Calculated properties

Experimentally, unstrained CdTe (zinc blende, F-43m) has a band gap of 1.5 eV.
Q: What does sX-LDA give for zinc-blende CdTe (+0.75% [110]/[001] shear strain)?
A: The theoretical band gap is 1.16 eV.

Q: What does r2SCAN+SOC give for Ga4BNP4 (Cm, #8)?
A: The theoretical band gap is 0.67 eV.

When Ca2V2O7 (P-1) is measured, the band gap is 2.67 eV (powder, UV-visible absorption edge).
Task: estimate the DFT-r2SCAN result for Ca2V2O7 (C2/m, #12).
Answer: theoretical band gap 3.61 eV

Task: estimate the DFT-HSE06 result for Mg2LaZnHg (Cmcm, #63).
Answer: theoretical band gap 0.00 eV

Task: estimate the rSCAN result for SrZn2Al2 (P4/mmm, #123).
Answer: theoretical band gap 0.00 eV

Q: What does DD-RSH-CAM+SOC give for SbNTe (P21/c, #14) (under biaxial strain of +2% in the (001) plane)?
A: The theoretical band gap is 1.19 eV.

Q: What does MS2 give for ordered In0.6Al0.4P0.6As0.4 (Imm2, #44)?
A: The theoretical band gap is 1.20 eV.

Task: estimate the DFT-HSE06 result for Ni9GaGe2 (P-3m1, #164).
Answer: theoretical band gap 0.00 eV

Task: estimate the GW (G0W0 from r2SCAN) result for CdMn2SnO6 (R3, #146).
Answer: theoretical band gap 2.11 eV

Task: estimate the DD-r2SCANH result for ordered TiS2Br1.5Cl0.5 (P1, #1).
Answer: theoretical band gap 2.23 eV

Q: What does BLYP give for Nb4VGe (Amm2, #38)?
A: The theoretical band gap is 0.00 eV.

Q: What does ωB97X give for HfOS (P4/nmm, #129)?
A: The theoretical band gap is 6.73 eV.

Q: What does DFT-HSE06 give for PbSnSSe (P2/m) (+1.6% biaxial strain in the (010) plane, other dimensions held)?
A: The theoretical band gap is 0.21 eV.

Task: estimate the DFT (LDA) result for CsHSe (P-1, #2).
Answer: theoretical band gap 2.50 eV

Task: estimate the DFT-HSE06 result for MgRuIrGa (F-43m).
Answer: theoretical band gap 0.00 eV

Task: estimate the DD-r2SCANH result for ordered NaLaS0.5Se1.5 (P3m1, #156).
Answer: theoretical band gap 3.40 eV